Relaxed structures from a DFT study of Be on In's site in InSb (F-43m)

They can include metastable forms and reference structures, such as a clean host or a free molecule. Learned potentials proposed many of the starting structures, and made any amorphous part.

A periodic cell (BeIn26Sb27, charge -1), relaxed in r2SCAN+rVV10 with forces of up to 0.13 eV/Å left:
54
Lattice="9.7811 0 -9.7811 0 9.7811 -9.7811 9.7811 9.7811 0" pbc="T T T"
In 12.966 12.974 -19.531
In 16.348 16.353 -19.514
Sb 11.194 11.225 -18.148
Sb 18.079 18.103 -18.081
Sb 14.659 14.657 -17.957
In 12.967 9.848 -16.376
In 9.808 12.974 -16.375
In 16.349 19.54 -16.352
In 16.29 13.05 -16.288
In 13.05 16.287 -16.295
In 19.516 16.358 -16.345
Sb 11.413 8.162 -14.694
Sb 8.148 11.419 -14.68
Sb 14.671 11.383 -14.674
Sb 11.388 14.656 -14.686
Sb 17.955 14.66 -14.66
Sb 14.672 17.947 -14.672
In 13.055 13.048 -13.054
In 13.041 6.541 -13.039
In 9.784 9.782 -13.049
In 16.373 9.843 -12.97
In 19.534 12.974 -12.969
In 6.532 13.055 -13.032
In 16.297 16.288 -13.047
In 9.842 16.355 -12.991
In 12.999 19.541 -12.989
Sb 11.415 4.887 -11.418
Sb 8.149 8.149 -11.414
Sb 14.694 8.16 -11.412
Sb 4.886 11.422 -11.409
Sb 11.414 11.417 -11.414
Sb 8.161 14.701 -11.406
Sb 14.681 14.661 -11.389
Sb 11.271 18.105 -11.255
Sb 18.135 11.234 -11.202
In 9.781 6.51 -9.78
In 6.516 9.781 -9.777
In 13.048 9.778 -9.782
In 16.367 12.975 -9.807
In 9.782 13.05 -9.778
In 13 16.357 -9.82
Be 9.773 19.481 -9.788
Sb 11.405 14.7 -8.153
Sb 8.143 4.886 -8.147
Sb 11.412 8.147 -8.148
Sb 4.871 8.163 -8.146
Sb 8.149 11.416 -8.145
Sb 14.674 11.418 -8.149
In 3.253 3.273 -6.523
In 6.526 6.541 -6.518
In 9.781 9.778 -6.508
Sb 4.892 4.901 -4.889
Sb 8.155 8.156 -4.862
Sb 11.413 11.417 -4.88

A periodic cell (BeIn63Sb64, charge -1), relaxed in r2SCAN+rVV10:
128
Lattice="-13.0415 0 13.0415 0 13.0415 13.0415 -13.0415 13.0415 0" pbc="T T T"
Sb -4.891 4.894 4.89
Sb -8.153 8.158 4.888
Sb -11.417 11.415 4.867
Sb -14.675 14.669 4.869
In -9.788 3.257 6.529
In -3.254 3.257 6.513
In -6.521 6.53 6.52
In -9.791 9.795 6.509
In -13.045 13.041 6.503
Sb -8.15 4.895 8.15
Sb -11.412 8.153 8.146
Sb -14.675 11.41 8.143
Sb -8.15 11.414 8.147
Sb -17.933 14.673 8.148
Sb -11.414 14.671 8.144
Sb -14.671 17.935 8.15
Sb -4.888 8.157 8.153
In -6.527 3.258 9.786
In -9.787 6.519 9.785
In -13.048 9.779 9.778
In -6.512 9.794 9.789
In -16.304 13.039 9.779
In -9.781 13.045 9.779
In -13.039 16.304 9.779
In -16.292 19.576 9.789
Sb -11.411 4.875 11.41
Sb -14.673 8.143 11.41
Sb -8.148 8.152 11.411
Sb -17.937 11.411 11.41
Sb -11.412 11.409 11.408
Sb -4.87 11.412 11.416
Sb -21.208 14.67 11.408
Sb -14.671 14.672 11.409
Sb -8.147 14.67 11.412
Sb -17.93 17.935 11.41
Sb -11.411 17.936 11.412
Sb -14.668 21.214 11.413
In -13.043 6.503 13.041
In -16.304 9.779 13.037
In -9.781 9.779 13.044
In -19.578 13.041 13.04
In -13.042 13.04 13.042
In -6.507 13.039 13.043
In -16.302 16.303 13.044
In -9.78 16.302 13.039
In -13.041 19.579 13.042
Be -13.044 26.054 13.041
In -22.9 16.223 13.071
In -19.57 19.554 13.05
In -16.239 22.884 13.084
Sb -24.634 14.486 14.488
Sb -14.5 24.619 14.498
Sb -14.674 4.874 14.672
Sb -11.412 8.144 14.67
Sb -17.936 8.153 14.671
Sb -21.214 11.413 14.667
Sb -14.673 11.409 14.673
Sb -8.146 11.409 14.673
Sb -17.937 14.671 14.67
Sb -11.41 14.671 14.673
Sb -4.877 14.669 14.674
Sb -21.225 17.898 14.653
Sb -14.67 17.936 14.672
Sb -8.152 17.935 14.673
Sb -17.913 21.206 14.659
Sb -11.414 21.215 14.669
In -22.897 13.081 16.227
In -26.052 16.223 16.223
In -13.086 22.885 16.238
In -16.237 26.043 16.232
In -16.297 6.519 16.297
In -19.571 9.795 16.294
In -13.037 9.779 16.304
In -16.302 13.046 16.304
In -9.779 13.038 16.305
In -19.576 16.301 16.3
In -13.043 16.303 16.304
In -6.517 16.298 16.298
In -22.825 19.545 16.299
In -16.306 19.567 16.305
In -9.791 19.576 16.294
In -19.554 22.816 16.304
Sb -14.671 8.152 17.935
Sb -17.931 11.413 17.935
Sb -11.408 11.409 17.939
Sb -21.22 14.656 17.904
Sb -14.668 14.67 17.938
Sb -8.151 14.671 17.936
Sb -24.47 17.897 17.899
Sb -17.932 17.923 17.932
Sb -11.411 17.936 17.932
Sb -21.195 21.184 17.928
Sb -14.661 21.208 17.913
Sb -17.909 24.461 17.908
In -22.825 16.301 19.549
In -16.291 9.793 19.574
In -13.039 13.04 19.58
In -19.563 13.054 19.56
In -16.301 16.299 19.576
In -26.072 19.555 19.555
In -19.562 19.556 19.562
In -13.053 19.555 19.569
In -22.818 22.816 19.571
In -16.307 22.816 19.553
In -19.562 26.071 19.562
Sb -14.664 11.412 21.216
Sb -17.904 14.654 21.219
Sb -11.408 14.668 21.212
Sb -21.192 17.923 21.192
Sb -14.655 17.897 21.224
Sb -24.463 21.207 21.211
Sb -17.93 21.184 21.195
Sb -21.214 24.461 21.215
In -19.549 16.299 22.823
In -16.302 19.543 22.824
In -22.817 19.567 22.82
In -19.57 22.817 22.82
In -16.229 13.078 22.896
In -13.073 16.223 22.9
In -26.037 22.885 22.888
In -22.888 26.043 22.891
Sb -17.902 17.897 24.47
Sb -21.21 21.208 24.465
Sb -14.492 14.487 24.633
Sb -24.624 24.622 24.627
In -22.886 22.885 26.041
In -16.228 16.223 26.052
In -19.556 19.555 26.074

A periodic cell (BeIn26Sb27, charge -1), relaxed in HSE06 with forces of up to 0.13 eV/Å left:
54
Lattice="9.7811 0 -9.7811 0 9.7811 -9.7811 9.7811 9.7811 0" pbc="T T T"
In 12.966 12.974 -19.531
In 16.348 16.353 -19.514
Sb 11.194 11.225 -18.148
Sb 18.079 18.103 -18.081
Sb 14.659 14.657 -17.957
In 12.967 9.848 -16.376
In 9.808 12.974 -16.375
In 16.349 19.54 -16.352
In 16.29 13.05 -16.288
In 13.05 16.287 -16.295
In 19.516 16.358 -16.345
Sb 11.413 8.162 -14.694
Sb 8.148 11.419 -14.68
Sb 14.671 11.383 -14.674
Sb 11.388 14.656 -14.686
Sb 17.955 14.66 -14.66
Sb 14.672 17.947 -14.672
In 13.055 13.048 -13.054
In 13.041 6.541 -13.039
In 9.784 9.782 -13.049
In 16.373 9.843 -12.97
In 19.534 12.974 -12.969
In 6.532 13.055 -13.032
In 16.297 16.288 -13.047
In 9.842 16.355 -12.991
In 12.999 19.541 -12.989
Sb 11.415 4.887 -11.418
Sb 8.149 8.149 -11.414
Sb 14.694 8.16 -11.412
Sb 4.886 11.422 -11.409
Sb 11.414 11.417 -11.414
Sb 8.161 14.701 -11.406
Sb 14.681 14.661 -11.389
Sb 11.271 18.105 -11.255
Sb 18.135 11.234 -11.202
In 9.781 6.51 -9.78
In 6.516 9.781 -9.777
In 13.048 9.778 -9.782
In 16.367 12.975 -9.807
In 9.782 13.05 -9.778
In 13 16.357 -9.82
Be 9.773 19.481 -9.788
Sb 11.405 14.7 -8.153
Sb 8.143 4.886 -8.147
Sb 11.412 8.147 -8.148
Sb 4.871 8.163 -8.146
Sb 8.149 11.416 -8.145
Sb 14.674 11.418 -8.149
In 3.253 3.273 -6.523
In 6.526 6.541 -6.518
In 9.781 9.778 -6.508
Sb 4.892 4.901 -4.889
Sb 8.155 8.156 -4.862
Sb 11.413 11.417 -4.88

A periodic cell (BeIn26Sb27, net moment 1 μB), relaxed in HSE06:
54
Lattice="9.7811 0 -9.7811 0 9.7811 -9.7811 9.7811 9.7811 0" pbc="T T T"
In 12.971 12.982 -19.536
In 16.348 16.357 -19.514
Sb 11.208 11.221 -18.137
Sb 18.082 18.091 -18.082
Sb 14.658 14.651 -17.954
In 12.972 9.845 -16.373
In 9.808 12.983 -16.373
In 16.29 13.057 -16.289
In 13.049 16.294 -16.295
In 19.517 16.358 -16.347
In 16.349 19.541 -16.349
Sb 11.408 8.153 -14.692
Sb 8.146 11.41 -14.681
Sb 14.669 11.38 -14.675
Sb 11.39 14.651 -14.685
Sb 17.951 14.654 -14.66
Sb 14.671 17.937 -14.672
In 13.055 13.056 -13.054
In 13.043 6.553 -13.041
In 9.782 9.79 -13.049
In 16.367 9.846 -12.974
In 19.536 12.986 -12.971
In 16.296 16.296 -13.047
In 9.836 16.358 -12.992
In 12.998 19.542 -12.99
Sb 11.417 4.885 -11.417
Sb 8.148 8.144 -11.415
Sb 14.692 8.153 -11.406
Sb 4.886 11.411 -11.414
Sb 11.413 11.411 -11.415
Sb 8.158 14.69 -11.406
Sb 14.682 14.653 -11.392
Sb 11.267 18.092 -11.255
Sb 18.124 11.231 -11.214
In 9.781 6.521 -9.78
In 6.516 9.79 -9.778
In 13.047 9.789 -9.781
In 16.367 12.985 -9.803
In 9.782 13.055 -9.778
In 12.999 16.357 -9.821
Be 9.773 19.496 -9.789
Sb 4.873 8.153 -8.151
Sb 11.408 14.687 -8.152
Sb 8.144 4.885 -8.144
Sb 11.413 8.143 -8.146
Sb 8.149 11.41 -8.145
Sb 14.676 11.409 -8.145
In 3.257 3.28 -6.52
In 6.524 6.554 -6.515
In 9.782 9.79 -6.509
Sb 4.892 4.898 -4.888
Sb 8.158 8.152 -4.865
Sb 11.416 11.409 -4.879
In 6.53 3.283 -3.253

A periodic cell (BeIn26Sb27, charge -1), relaxed in DD-RSH-CAM:
54
Lattice="9.7811 0 -9.7811 0 9.7811 -9.7811 9.7811 9.7811 0" pbc="T T T"
In 12.966 12.974 -19.531
In 16.348 16.353 -19.514
Sb 11.194 11.225 -18.148
Sb 18.079 18.103 -18.081
Sb 14.659 14.657 -17.957
In 12.967 9.848 -16.376
In 9.808 12.974 -16.375
In 16.349 19.54 -16.352
In 16.29 13.05 -16.288
In 13.05 16.287 -16.295
In 19.516 16.358 -16.345
Sb 11.413 8.162 -14.694
Sb 8.148 11.419 -14.68
Sb 14.671 11.383 -14.674
Sb 11.388 14.656 -14.686
Sb 17.955 14.66 -14.66
Sb 14.672 17.947 -14.672
In 13.055 13.048 -13.054
In 13.041 6.541 -13.039
In 9.784 9.782 -13.049
In 16.373 9.843 -12.97
In 19.534 12.974 -12.969
In 6.532 13.055 -13.032
In 16.297 16.288 -13.047
In 9.842 16.355 -12.991
In 12.999 19.541 -12.989
Sb 11.415 4.887 -11.418
Sb 8.149 8.149 -11.414
Sb 14.694 8.16 -11.412
Sb 4.886 11.422 -11.409
Sb 11.414 11.417 -11.414
Sb 8.161 14.701 -11.406
Sb 14.681 14.661 -11.389
Sb 11.271 18.105 -11.255
Sb 18.135 11.234 -11.202
In 9.781 6.51 -9.78
In 6.516 9.781 -9.777
In 13.048 9.778 -9.782
In 16.367 12.975 -9.807
In 9.782 13.05 -9.778
In 13 16.357 -9.82
Be 9.773 19.481 -9.788
Sb 11.405 14.7 -8.153
Sb 8.143 4.886 -8.147
Sb 11.412 8.147 -8.148
Sb 4.871 8.163 -8.146
Sb 8.149 11.416 -8.145
Sb 14.674 11.418 -8.149
In 3.253 3.273 -6.523
In 6.526 6.541 -6.518
In 9.781 9.778 -6.508
Sb 4.892 4.901 -4.889
Sb 8.155 8.156 -4.862
Sb 11.413 11.417 -4.88

A periodic cell (BeIn26Sb27, net moment 1 μB), relaxed in DD-RSH-CAM:
54
Lattice="9.7811 0 -9.7811 0 9.7811 -9.7811 9.7811 9.7811 0" pbc="T T T"
In 12.965 12.979 -19.534
In 16.346 16.358 -19.512
Sb 11.192 11.217 -18.152
Sb 18.081 18.095 -18.081
Sb 14.657 14.649 -17.958
In 12.963 9.856 -16.382
In 9.809 12.981 -16.377
In 16.288 13.057 -16.286
In 13.049 16.292 -16.296
In 19.517 16.36 -16.346
In 16.348 19.542 -16.349
Sb 11.413 8.157 -14.696
Sb 8.148 11.412 -14.681
Sb 14.668 11.372 -14.676
Sb 11.387 14.649 -14.687
Sb 17.957 14.653 -14.659
Sb 14.671 17.938 -14.672
In 13.057 13.055 -13.056
In 13.044 6.553 -13.04
In 9.784 9.788 -13.05
In 16.374 9.856 -12.968
In 19.534 12.983 -12.965
In 16.297 16.293 -13.046
In 9.842 16.359 -12.992
In 13.001 19.544 -12.99
Sb 11.418 4.884 -11.418
Sb 8.149 8.144 -11.414
Sb 14.696 8.156 -11.411
Sb 4.886 11.414 -11.411
Sb 11.415 11.413 -11.416
Sb 8.159 14.695 -11.406
Sb 14.682 14.653 -11.388
Sb 11.27 18.098 -11.255
Sb 18.137 11.226 -11.2
In 9.781 6.516 -9.78
In 6.515 9.787 -9.776
In 13.047 9.786 -9.783
In 16.371 12.982 -9.806
In 9.781 13.055 -9.779
In 13 16.358 -9.822
Be 9.772 19.48 -9.789
Sb 11.408 14.69 -8.153
Sb 8.142 4.883 -8.144
Sb 11.412 8.143 -8.147
Sb 4.869 8.156 -8.147
Sb 8.148 11.412 -8.144
Sb 14.675 11.411 -8.148
In 3.256 3.279 -6.521
In 6.526 6.554 -6.515
In 9.78 9.787 -6.508
Sb 4.893 4.898 -4.889
Sb 8.155 8.154 -4.859
Sb 11.414 11.412 -4.877
In 6.532 3.282 -3.251
